First-principles data

DFT (PBEsol) run on ordered W0.5Mo0.5O3 (P2_1, monoclinic) finished: cell volume per atom = 14 Å³ per atom
DFT-LDA run on LiI (Fm-3m, cubic) finished: cell volume per atom = 24 Å³ per atom; vs experiment: volume = 27.00 Å³/atom (diffraction)
MACE-MPA-0+D3(BJ) (machine-learned potential) run on PbHgTe2 (R3m, rhombohedral) finished: cell volume per atom = 36 Å³ per atom
DFT (PBEsol) run on B2 AuLi finished: cell volume per atom = 15 Å³ per atom
DFT (PBE) run on Ti3NiSi4 (Pm, monoclinic) finished: cell volume per atom = 14 Å³ per atom
DFT (PBEsol) run on Al2NP (R3m, rhombohedral), under biaxial strain of -1% in the (11-20) plane finished: cell volume per atom = 15 Å³ per atom
SCAN run on wurtzite BP, under biaxial strain of +0.5% in the (0001) plane finished: cell volume per atom = 12 Å³ per atom; vs experiment: unstrained BP (F-43m): volume = 11.68 Å³/atom (diffraction)
DFT (PBEsol) run on Na3Hg (Fm-3m, cubic), at 6 GPa finished: cell volume per atom = 21 Å³ per atom
r2SCAN+D4 run on zinc-blende InAs, uniaxial [111] strain of +1.5% finished: cell volume per atom = 28 Å³ per atom; vs experiment: unstrained InAs (F-43m): volume = 27.79 Å³/atom (diffraction)
rigid-ion Morse (force field) run on Mg2SiO4 (P-3m1), -1% uniaxial strain along [0001] finished: cell volume per atom = 11 Å³ per atom; vs experiment: unstrained Mg2SiO4 (Pnma): volume = 10.37 Å³/atom (diffraction)
rigid-ion Morse (force field) run on SnO2 (Fd-3m, cubic) finished: cell volume per atom = 29 Å³ per atom; vs experiment: SnO2 (P42/mnm): volume = 11.97 Å³/atom (diffraction)
DFT (PBE) run on Pr2CoC4 (Ibam) finished: cell volume per atom = 15 Å³ per atom
SevenNet-0 (machine-learned potential) run on CoNi3W8 (Pm-3m, cubic) finished: cell volume per atom = 16 Å³ per atom
MACE-MPA-0 (machine-learned potential) run on PtNi3Ge4 (Pm, monoclinic), under biaxial strain of +0.75% in the (100) plane finished: cell volume per atom = 15 Å³ per atom
DFT-LDA run on wurtzite GaN (P63mc) finished: cell volume per atom = 11 Å³ per atom; vs experiment: volume = 11.52 Å³/atom (diffraction)
DFT (PBEsol) run on marcasite-type RuSb2 (Pnnm), -2% biaxial strain in the (001) plane finished: cell volume per atom = 20 Å³ per atom; vs experiment: unstrained RuSb2 (Pnnm): volume = 21.05 Å³/atom (diffraction)